Calculated properties

According to r²SCAN+rVV10, the (301) surface of Ba3Sn2 (P4/mbm) has a surface energy γ of 0.6 J/m2.

According to r²SCAN+rVV10, Hf1 La1 O6 Sb1 (#149) has a density of 6.91 g/cc, an energy above the lowest-energy combination of other phases of 46 meV/atom and a cohesive energy of 6.42 eV per atom.

According to HSE06, Ag1 Cu1 Ge1 Te4 Zn1 (#82) has a volume of 29 Å3/atom.

At the r2SCAN level, Bi1 Pd6 Zr1 (#123) shows a net magnetization of 0.0 μ_B/atom.

As measured, B1 Ni2 (I4/mcm) has a density of 7.9 g/cm³ (CuAl2 type). At the r2SCAN level, B1 Ni2 (#140) shows a density of 8.32 g/cc, an energy above the lowest-energy combination of other phases of -20 meV/atom, a cohesive energy of 5.45 eV per atom and a density of states at the Fermi energy of 0.57 per eV per atom.

According to r2SCAN, Ba1 Mn1 O6 Te1 (#149) has a bulk modulus K of 104 GPa.

According to HSE06, Ca2BiCrO6 (Cmc21) has a calculated lowest direct bandgap of 2.45 eV and a bandgap calculated with spin–orbit coupling (SOC) of 2.46 eV.

At the the study of doping limits (r²SCAN, against HSE06's band edges) level, Cd2 P4 Si1 Sn1 (#82) shows an n-type Fermi-level limit below EC of 0.25 eV and a p-type Fermi level limit above Ev of 0.31 eV.

At the r²SCAN+rVV10 level, NaZr3Te6 (P-3m1) shows an elongation ratio of the Wulff shape of 1, a flatness of the crystal's equilibrium form of 2.82, a relative area of the most exposed facet family in the Wulff construction of 55 %, a Wulff-averaged surface energy of 0.35 J/m2, a formation energy at a particle size of 5 nm of -0.984 eV per atom and a sphericity of the equilibrium crystal shape of 0.77.

According to r2SCAN, Nd3 Ni2 Sn7 (#65) has a density of 7.95 g/cc, an energy above the lowest-energy combination of other phases of 19 meV/atom and a density of states at the Fermi energy of 0.29 per eV per atom.

At the a search for surface states (r²SCAN+rVV10) level, defect chalcopyrite CdGa2Se4 (#82) (remark: may differ on a face or cut of like energy) shows a calculated band gap narrowing due to unoccupied surface states of 0.00 eV, a calculated extension of filled surface states into the gap from the valence band edge of 0.66 eV and a calculated energy range of the band gap covered by surface states of 0.66 eV.

According to r2SCAN, B1 Mo1 Ta1 (#63) has a volume of 13 Å3/atom.

At the r2SCAN level, Cu2 Ni1 Sc1 (#139) shows a formation energy per atom of -0.3 eV per atom.

According to r²SCAN+rVV10, Pd1 Ti1 Zr1 (#129) has a net magnetization of 0.0 μ_B/atom.

According to r²SCAN+U, F6 Ir1 Li1 Ni1 (#102) has a formation energy per atom of -2.2 eV per atom.

Experimentally, Ga1 I3 O9 (P63) has an optical gap of 3.94 eV (at an unstated temperature, by optical measurement). According to HSE06, Ga1 I3 O9 (#173) has a calculated lowest direct bandgap of 4.96 eV.

At the r²SCAN+U level, O6 Ti2 W1 (#162) shows a formation energy per atom of -2.8 eV per atom.

According to r²SCAN+rVV10, rock-salt InN has a modulus of rigidity (G) of 113 GPa and an E of 283 GPa.

At the r2SCAN level, the (112) surface plane of beta-TaON (#14) shows a surface energy γ of 1.7 J/m2.

According to HSE06, CrSeCl (Pmmn) has a calculated lowest direct bandgap of 1.27 eV.

At the r2SCAN level, Hf1 N2 Sc1 (#166) shows an elongation ratio of the Wulff shape of 1, a flatness of the crystal's equilibrium form of 1, a relative area of the most exposed facet family in the Wulff construction of 100 %, a Wulff-averaged surface energy of 1.565 J/m2, a formation energy at a particle size of 5 nm of -1.962 eV per atom and a sphericity of the equilibrium crystal shape of 0.81.

At the r2SCAN level, the (0001) surface plane of Nb2 O24 P6 Si1 Sn1 (#146) (remark: may be polar) shows a surface energy γ of 1.2 J/m2.

According to r2SCAN, V2Al3 (P4/m) has a net magnetization of 0.0 μ_B/atom.

At the r2SCAN level, Li1 O4 Rb2 V1 (#36) shows a formation energy per atom of -2.4 eV per atom.